crystal & space group & system & method & remark & magnetic moment [μB/atom] & experimental value \\
\hline
FeTaTe3 & P2_1/m & alternating spin-up and spin-down (010) planes & LDA & - & 0.0 & - \\
Fe2Rh8Zn2SnPb3 & I4/mmm & - & HSE06 & doubtful: the run may have ended in a false, metastable or unconverged electronic or spin state & 0.5 & - \\
CoPd4In & Cmmm & - & vdW-DF-cx & - & 0.4 & - \\
FeWS2Se2 & C2/m & with the lattice vectors of SnWS2Se2 & HLE17 & - & 0.6 & - \\
Fe4CoPd2Ni & I4/mmm & +2.4% (001) biaxial strain & HSE06 & - & 2.0 & - \\
C30H15IN9 & P1 & external pressure of 4 GPa & rVV10 & - & 0.0 & - \\
Mn2Co3Ge & P-3m1 & external pressure of 6 GPa & r²SCAN+rVV10 & - & 1.5 & - \\
LuFeZn4 & F-43m & - & HISS & doubtful: the run may have ended in a false, metastable or unconverged electronic or spin state & 0.2 & - \\
ordered Hf0.75Ti0.25Fe2 & R3m & +0.75% (10-10) biaxial strain & GGA-PBEsol & doubtful & 1.0 & - \\
Sr2FeTaO6 & P4/mmm & +2% (001) biaxial strain & HSE06 & - & 0.5 & - \\
MgMnSi & P4/nmm & +2.4% axial strain in the [001] direction & GGA-PBEsol & - & 0.6 & - \\
ZnCuAl4O8 & F-43m & external pressure of 4 GPa & r²SCAN & - & 0.1 & - \\
Fe2AlB2 & Cmmm & +2.4% axial strain in the [100] direction & r²SCAN & - & 0.6 & unstrained Fe2AlB2 (Cmmm): saturation moment per atom 0.48 μB (2 K, saturation magnetisation) \\
TiCoPtAl & F-43m & - & GGA-PBEsol & - & 0.4 & - \\
Ni5CoPd3Pt & Pmm2 & - & HSE06 & doubtful: the cell isn't fully relaxed & 0.9 & - \\
MnFeGe & Pmmn & +2.4% (001) biaxial strain & r²SCAN & - & 1.9 & - \\